First-principles data

We ran PBE0 on monoclinic HfO2 (P21/c) and found that its calculated smallest direct gap is 6.358 eV. Experiment gives HfO2 (P21/c) a smallest direct gap of 5.61 eV (monoclinic, powder, 300 K, diffuse reflectance).
We ran PBEsol on orthorhombic Pb₂HfTiO₆ (Pmm2) (biaxial ε∥ = +1%, (001) plane) and found that its calculated smallest direct gap is 2.354 eV.
We ran GW (G0W0@PBE) on Te (P3221) and found that its calculated smallest direct gap is 1.206 eV. In experiments on Te (hexagonal, P3121), the band gap is 0.33 eV.
When orthorhombic ordered In₀.₈Ga₀.₂P (Imm2) (ε_[001] = -2.4%, uniaxial) is calculated with HSE06@PBE, the calculated smallest direct gap is 1.383 eV. Measurements on unstrained In0.8Ga0.2P (alloy, F-43m) find a band gap of 1.54 eV (single crystal, 300 K, direct, absorption).
When cubic zinc hexafluorozirconate is calculated with HSE06, the calculated smallest direct gap is 8.798 eV.
We ran PBEsol0 on Cu2SnS3 (Cc) (-1% biaxial strain in the (001) plane) and found that its calculated smallest direct gap is 1.085 eV.
We ran PBE+D3(BJ) on B1 indium(III) nitride (cell parameters taken from ScN) and found that its calculated smallest direct gap is 2.067 eV. Experimentally, unstrained InN (wurtzite, P63mc) has a band gap of 0.7 eV (298 K, approximate).
When orthorhombic ordered Sn₀.₅Si₀.₅O₂ (Cmmm) (biaxial ε∥ = -0.75%, (001) plane) is calculated with PBEsol, the calculated smallest direct gap is 2.196 eV.